With r2SCAN+rVV10, we obtain for a neutral tungsten-site vacancy (VW) in 2H-WSeS (W-rich) a defect formation enthalpy ΔHf of 5.98 eV.
Calculations on Hf19Os25Ga11 in Fmm2 with r²SCAN yield a magnetization M of 0.00 μB/atom.
Calculations on Ti4Hg2AlN2 in R3m with r²SCAN yield a magnetization M of 0.00 μB/atom.
With r2SCAN+rVV10, we obtain for In5LaCaSrAs6 in P3m1, #156 a calculated Eg of 0.38 eV.
With GGA-PBEsol, we obtain for Pb3Zr6C4 in P-6m2, #187 a density ρ of 8.91 g cm⁻³, an E_compound − E_competing phases of 35 meV/atom and a DOS(EF) of 0.24 per eV per atom.
With r²SCAN, we obtain for Ti2CS in P63/mmc, #194 a modulus of rigidity (G) of 141 GPa and a Young's modulus (Y) of 339 GPa. Measurements on it find a shear modulus of 125 GPa (211 MAX phase) and a Young's modulus of 290 GPa (hexagonal 211 MAX phase, ceramic, 300 K, ultrasonic echo-pulse).
With GGA-PBEsol, we obtain for Al3Ti2Sc in Cmmm, #65 a volume per atom of 16.8 Å3/atom.
With r²SCAN, we obtain for LiAl3SiB2O10 in P21 a modulus of rigidity (G) of 164 GPa and a Young's modulus (Y) of 397 GPa.
Calculations on a neutral copper-site vacancy (VCu) in double perovskite RhCuLa2O6 (Cu-rich) with r²SCAN yield a defect formation enthalpy ΔHf of 1.98 eV.
Calculations on Ca2Sr2Ba2RbH5S4 in I4/mmm, #139 with r²SCAN yield a density ρ of 3.32 g cm⁻³, an E_compound − E_competing phases of 66 meV/atom and an E_coh of 3.69 eV atom⁻¹.
Calculations on TaMoB2 in C2/m with RPBE yield a RPBE adsorption energy of N of -1.31 eV.
Calculations on Cr2GeB2 in P-4m2 with r²SCAN yield a maximum local magnetic moment of 0.94 Bohr magnetons, a saturation magnetisation μ_0M_s of 0.00 T, a modulus of the electron spin polarization P(EF) of 0.00 % and an energy of the lowest non-ferromagnetic order relative to the ferromagnetic state of -16.9 meV per magnetic atom.